First-principles data

Formula	Space group	Case	Functional	Remark	Result	experiment
Ti₃NbC₂N₂	R3m	-	PET-OMat-S (machine-learned potential)	-	formation energy from the elements -1.20 eV atom⁻¹	-
C₂H₅N₃O₃	Cc	at 4 GPa	r2SCAN+D3(BJ)	-	calculated band gap E_g 3.43 eV	-
yttrium chromium aluminum oxide YCr₂AlO₆	R3	R3 order with 50% unlike pairs	HSEsol	not the ground state	calculated band gap E_g 4.31 eV	-
tungsten molybdenum oxide WMoO₆	-	atomically thin sheet, +0.8% biaxial strain in its plane	DFT (LDA)	-	electron effective mass 0.63 mₑ	-
TiMo2S6	P-31m	-	rev-vdW-DF2	-	mean atomic volume 17.8 Å^3/atom	-
Al₂B₆N₅P₃	P3m1	+2% uniaxial strain along [1-100]	DFT-HSE06	-	calculated band gap E_g 0.88 eV	-
Mn3Al5	Cmmm	+1.5% biaxial strain in the (001) plane	PET-OMat-S (machine-learned potential)	-	strain energy E_s 3.428 meV/atom; avg. in-plane stress (+ = tension) 2.567 GPa	-
PbGe3Te4	R3m	-	DFT-HSE06	-	calculated band gap E_g 0.88 eV	-
Cs₂UO₂Cl₄	C2/m	+1.5% biaxial strain in the (001) plane	DFT-PBEsol	-	low-frequency dielectric constant 7.3	-
Pb₄PBiS	I4mm	at 1 GPa	DFT-HSE06	doubtful	calculated band gap E_g 0.38 eV	-
hafnium cadmium carbide Hf₃CdC₂	P6₃/mmc	+2.4% biaxial strain in the (11-20) plane	DFT-PBEsol	-	DOS within ~0.4 eV of E_F 0.395 states/eV per atom; strain energy E_s 16.34 meV/atom; avg. in-plane stress (+ = tension) 6.897 GPa	-
intermetallic Ba₂PtNi₃	R3̄m	-	WC	-	formation energy from the elements -0.16 eV atom⁻¹	-
actinium oxide Ac₂O₃	P3̄m1	-3% biaxial strain in the (0001) plane	DFT-HSE06	-	strain perpendicular to the (0001) plane 3.569 %	-
nickel bismuth phosphide Ni₈Bi₂P	Immm	-	DFT-PBEsol	-	mean atomic volume 13.2 Å^3/atom	-
zirconium titanium cobalt silicide Zr₂TiCo₂Si₃	Cmc2₁	+1% biaxial strain in the (001) plane	r2SCAN+SOC	-	DOS within ~0.4 eV of E_F 0.740 states/eV per atom	-
CaMn2As2	P-3m1	-	N12	not the ground state	DOS within ~0.2 eV of E_F 0.665 states/eV per atom; spin polarisation of the electronic states near the Fermi level 21.48 %; largest on-site spin moment 1.946 μB	-
hafnium oxide HfO₃	Cmcm	-	rev-vdW-DF2	-	absorption edge at α = 10 μm⁻¹ 5.556 eV; reflectivity at 589 nm 12.93 %; real part of the complex refractive index at 589 nm 2.123; optical extinction coefficient at a wavelength of 589 nm 0.000; real part of the complex refractive index at 193 nm 2.989; optical extinction coefficient at a wavelength of 193 nm 0.524	-
Hf2TiSe6	R-3	-	DFT (LDA)	doubtful: it includes the strain energy of another functional's geometry	formation energy from the elements -1.29 eV atom⁻¹	-
rubidium magnesium chromium fluoride RbMgCrF₆	P312	-	SCAN0	-	calculated band gap E_g 7.79 eV	-
intermetallic Ir₆LiAl₅	Cmmm	-	PET-MAD-S 1.6 (machine-learned potential)	-	mean atomic volume 13.2 Å^3/atom	-
Cu₃ClI₂	Imm2	-	PBEsol+D3(BJ)	-	electron effective mass 0.19 mₑ	-
NiAgCu2	P2/m	-	SOGGA	-	formation energy from the elements 0.14 eV atom⁻¹	-
tin indium nitride Sn₃InN	Pm3̄m	-	DFT (LDA)	-	calculated band gap E_g 0.00 eV	-
CrFe2Ru	I4/mmm	-	DFT-r2SCAN	doubtful	DOS within ~0.2 eV of E_F 1.074 states/eV per atom; Fermi-surface average of v_F 3.380 10⁵ m/s; spin polarisation of the electronic states near the Fermi level -14.54 %; largest on-site spin moment 2.436 μB	-
C₆Cl₈O₄	P1̄	-	DFT (LDA)	-	calculated band gap E_g 2.39 eV	-
zinc-blende MgTe	-	+1% biaxial strain in the (110) plane, other dimensions held	WC	-	calculated band gap E_g 2.22 eV	unstrained MgTe (F-43m): band gap 3.67 eV (2 K)
intermetallic LaCo₂Ga	P6₃/mmc	-	DFT-r2SCAN	-	total magnetic moment per atom 0.77 μ_B/atom	-
C₇H₄Cl₂O	P2₁	-	HISS	-	calculated minimum vertical band gap 4.234 eV	-
α-Fe₂O₃	R3̄c	+3.38% shear strain between [11-20] and [0001]	DFT-PBEsol	doubtful	strain energy E_s 3.367 meV/atom; stress in shear 4.572 GPa	-
beryllium lead nitride BePbN₂	I4̄2d	-	DFT-HSE06	-	calculated minimum vertical band gap 1.226 eV; VRH shear modulus G 88.90 GPa; Young's modulus E in the Hill approximation 223.3 GPa; elastic constant C11 232.7 GPa; elastic constant C12 120.7 GPa; elastic constant C13 110.2 GPa	-
nickel germanide Ni₂Ge	P6₃/mmc	-	DFT-r2SCAN	-	cell parameter a 3.980 Å; c lattice constant 5.037 Å; mass density 9.134 g/cc; average nearest-neighbor distance 2.371 Å	a = 3.95, c = 5.04 Å (NiAs type, composition may deviate from nominal)
Ta	Fd-3m	-	LAK	-	DOS within ~0.2 eV of E_F 1.054 states/eV per atom	-